Computed values

At the HSE06 hybrid DFT level, NbRu3 (space group I4/mmm) (-2.4% uniaxial strain along [001]) shows a density of states within about 0.2 eV of the Fermi level of 0.704 states/eV per atom and a mean Fermi velocity of 6.360 10⁵ m/s.
According to DFT-LDA, monoclinic PtTe4Ti (space group P2/m) has a volume of 25.5 Å³/atom.
According to DFT (PBEsol), MgTaRu2 (space group Fm-3m) has a bulk modulus of 218 GPa.
According to LAK, rhombohedral MgS4Sn3 (space group R-3m) (remark: doubtful: it includes the strain energy of another functional's geometry) has an energy of formation of -0.60 eV/atom.
According to HISS, monoclinic C4H9NO4Se (space group Pc) (P = 1 GPa) has a computed band gap of 5.73 eV.
At the SG4 level, GaAlP2 (space group C2/m) shows a transverse speed of sound in a polycrystal of 3.760 km/s and an elastic Debye temperature of 455.5 K.
According to r2SCAN meta-GGA, orthorhombic Au2Cu3Ga2Ni (space group Amm2) has an elastic Debye temperature of 227.3 K.
According to MEAM (force field), tetragonal CoNi3 (space group I4/mmm) (remark: without LO-TO splitting) has a top optical phonon of 317 cm-1.
At the r2SCAN meta-GGA level, tetragonal CrMoO6 (space group P4/mmm) (P = 5 GPa) shows a volume of 12.4 Å³/atom.
At the r2SCAN meta-GGA level, herzenbergite (SSn) (-0.8% (001) biaxial strain) shows a lattice constant a of 11.29 Å, a lattice constant b of 3.927 Å, a lattice constant c of 4.596 Å, a density of 4.913 g/cm³, a mean distance to the nearest neighbour of 2.635 Å and a shortest distance from Sn to its first shell of neighbours of 2.635 Å. In experiments on SSn (Pnma), a = 11.2, b = 3.987, c = 4.334 Å (diffraction, on the paper's own axes). In experiments on unstrained SSn (herzenbergite, Pnma), the density is 5.2 g/cm³ (from X-ray cell).
At the BEEF-vdW level, tetragonal CuGe2Rb (space group P42/mmc) (remark: without LO-TO splitting) shows a top optical phonon of 407 cm-1.
According to r2SCAN meta-GGA, HfRu3C (space group Pm-3m) (-1.6% biaxial strain in the (110) plane) has a density of 12.51 g/cm³, a mean distance to the nearest neighbour of 2.174 Å, a shortest distance from Hf to its first shell of neighbours of 2.824 Å, a longest distance from Hf to its first shell of neighbours of 2.903 Å and a strain normal to the (110) plane of 1.150 %.
According to PET-OMat-S (machine-learned potential), cubic CuInPdZr (space group F-43m) has a volume of 17.4 Å³/atom.
At the rMS-RPBEl level, rhombohedral BiIn2Se (space group R-3m) (remark: doubtful) shows a density of states within about 0.2 eV of the Fermi level of 0.384 states/eV per atom.
At the HSE06 hybrid DFT level, monoclinic As2BaO8Ti (space group C2/m) shows an onset of strong absorption (10 per μm) of 5.211 eV, a reflectance at 589 nm of 8.258 %, a refractive index at 589 nm of 1.806, an extinction coefficient at 589 nm of 0.000, a refractive index at 193 nm of 1.868 and an extinction coefficient at 193 nm of 0.388.
According to DFT (PBEsol), rhombohedral AlGeInMgO6 (space group R3) (using the MgAlInSnO6 cell parameters) has a computed smallest direct gap of 2.551 eV.
At the mTASK level, AuInGeSe2S2 (space group C2) (-1.6% uniaxial strain along [100]) (remark: doubtful) shows a hole mass (harmonic mean over directions) of 0.440 m_e.
At the r2SCAN meta-GGA level, As4Al2NSb5 (space group Pm) shows a mean distance from the As site to its first shell of neighbours of 2.427 Å.
At the HSE06 hybrid DFT level, hexagonal F3Sc (space group P63/mmc) shows a density of 4.248 g/cm³, a mean distance to the nearest neighbour of 2.095 Å, a lattice constant a of 3.772 Å, a lattice constant c of 6.468 Å and a mean distance from the Sc site to its 11 nearest neighbours of 2.317 Å. Experimentally, F3Sc (Pm-3m) has a density of 2.5 g/cm³.
According to r2SCAN meta-GGA, Sc8Fe3RuPd4 (space group I4/mmm) (at 6 GPa) has a density of states within about 0.4 eV of the Fermi level of 0.300 states/eV per atom.
At the r2SCAN meta-GGA level, cubic H6PdRb2 (space group Fm-3m) (-1% (001) biaxial strain) shows a volume of 17.0 Å³/atom.
At the rigid-ion Morse (force field) level, monoclinic ordered Ba0.25Ca0.75GeO3 (space group Pm) (remark: doubtful) shows a lowest optical phonon at the zone centre (negative if imaginary) of 75.41 cm⁻¹.
According to BEEF-vdW, tetragonal As2In4NP (space group P-4m2) has a shear modulus (Hill average) of 27.66 GPa, a Young's modulus (Hill average) of 71.65 GPa, an elastic constant C11 of 102.5 GPa, an elastic constant C12 of 29.52 GPa, an elastic constant C13 of 45.24 GPa and an elastic constant C33 of 80.52 GPa.
According to r2SCAN+rVV10, cubic Hf6SiW (space group Pm-3) (remark: doubtful: it includes the strain energy of another functional's geometry) has an energy of formation of 0.00 eV/atom.
At the HSE06 hybrid DFT level, Ba2TlO3F (space group P4/nmm) shows a volume of 18.3 Å³/atom.
According to PET-OMat-S (machine-learned potential), rhombohedral ordered CdHf0.5Ti0.5O3 (space group R3) ([0001] axis strained uniaxially by +3%) has an energy relative to the unstrained cell of 5.064 meV/atom and a uniaxial stress, positive in tension of 4.204 GPa.
At the DFT (PBEsol) level, trigonal K2O2Sr (space group P-3m1) shows an energy of formation of -1.71 eV/atom.
According to DFT (PBEsol), tetragonal MoNb3W4 (space group P4/mmm) ([110] axis strained uniaxially by -1%) has a density of states within about 0.2 eV of the Fermi level of 0.484 states/eV per atom, an energy relative to the unstrained cell of 1.404 meV/atom and a uniaxial stress, positive in tension of -2.669 GPa.
At the DFT-LDA level, hexagonal Fe3GeSn2 (space group P6/mmm) (all spins aligned parallel) shows a density of states within about 0.2 eV of the Fermi level of 0.843 states/eV per atom and a largest spin moment on one atom of 1.562 μB.
At the SOGGA level, SnPtS4 (space group P2/m) shows a mean electron mass of 0.49 m_e.
At the HSE06 hybrid DFT level, monoclinic ordered KInS1.5Te0.5 (space group C2) (-1% (010) biaxial strain) shows a computed smallest direct gap of 2.806 eV, an energy relative to the unstrained cell of 0.910 meV/atom and a mean in-plane stress, positive in tension of -0.424 GPa.
At the r2SCAN meta-GGA level, trigonal O6Pt2Sr (space group P-31m) shows a lattice constant a of 5.271 Å, a lattice constant c of 5.300 Å, a density of 7.472 g/cm³ and a mean distance to the nearest neighbour of 2.039 Å.